| formula | space group | case | method | remark | result | measured |
|---|---|---|---|---|---|---|
| MgS$_2$Se$_2$Zn$_3$ | P3m1 | pressure: 4 GPa | PBEsol | - | a-axis lattice constant 3.866 angstrom; lattice constant c 12.66 angstrom; crystal density 4.484 g cm⁻³; mean NN distance 2.327 angstrom; shortest Mg–neighbor distance in the first coordination shell 2.373 angstrom; maximum first-shell bond length around magnesium 2.520 angstrom | - |
| In2GaAlP4 | P1 | Cm order with 46% unlike pairs | HSE06 | - | computed band gap 1.8 eV | Al0.25Ga0.25In0.5P (alloy, F-43m): band gap = 2.25 eV (disordered alloy, at direct-indirect crossover composition) |
| BiBr$_6$Cs$_2$Li | Fm$\bar{3}$m | - | GLLB-SC | - | average electron effective mass 0.55 m_e | - |
| CoFe$_2$Ni | P4/mmm | ε_[001] = -0.5%, uniaxial | PBE | - | electronic density of states near the Fermi level (within about 0.2 eV) 1.122 states/eV per atom; average electron speed at the Fermi level 2.471 10⁵ m/s; spin polarization around the Fermi energy -74.74 %; maximum site-projected spin moment 2.656 μB | - |
| O$_6$PbRe$_2$ | R$\bar{3}$m | - | PBE | - | electronic density of states near the Fermi level (within about 0.4 eV) 0.411 states/eV per atom | - |
| A15 PbV$_3$ | - | ε_[111] = +1.6%, uniaxial | LDA | - | electronic density of states near the Fermi level (within about 0.2 eV) 1.317 states/eV per atom; strain energy per atom 0.394 meV/atom; uniaxial normal stress (compression negative) 0.764 GPa | - |
| Fe$_3$Mn | Pm$\bar{3}$m | ε$_{biax}$ = +1% in the (001) plane | MEAM (force field) | - | strain energy per atom 0.735 meV/atom; avg. in-plane stress (+ = tension) 0.917 GPa | - |
| ordered Cd$_{0.5}$Zn$_{0.5}$Se | P$\bar{4}$m2 | - | PET-OMat-S (machine-learned potential) | - | volume per atom 27 Å³ per atom | - |
| HfTa2MoC4 | R3m | +1.5% uniaxial strain along [1-100] | MACE-MPA-0 (machine-learned potential) | - | strain energy per atom 3.593 meV/atom; uniaxial normal stress (compression negative) 6.788 GPa | - |
| HfN$_6$Zr$_5$ | P$\bar{6}$m2 | - | PBEsol | - | formation energy from the elements -1.9 eV per atom | - |
| Al$_5$AuCo$_2$MnPt | Pm | constrained to the Al$_5$Co$_2$MnPtNi lattice | TPSS | - | magnetization M 0.2 μ_B/atom | - |
| BiGa$_3$PSb | P3m1 | - | PBEsol | - | formation energy from the elements -0.1 eV per atom | - |
| Al$_2$LaLuO$_6$ | Imm2 | - | PBE | - | a-axis lattice constant 5.332 angstrom; length of lattice vector b 7.512 angstrom; lattice constant c 5.309 angstrom; crystal density 7.244 g cm⁻³; mean NN distance 1.986 angstrom | - |
| Nb4SiCN2 | C2/m | - | SCAN | doubtful: it includes the strain energy of another functional's geometry | formation energy from the elements -0.7 eV per atom | - |
| Ge3C | Cm | - | GFN1-xTB (tight binding) | - | volume per atom 18 Å³ per atom | - |
| ordered Mg$_{0.5}$Zn$_{0.5}$O | Pmn2$_1$ | pressure: 10 GPa | GW (G₀W₀@PBE) | - | computed band gap 3.8 eV | Mg0.5Zn0.5O (alloy, P63mc): band gap = 4.5 eV (film) |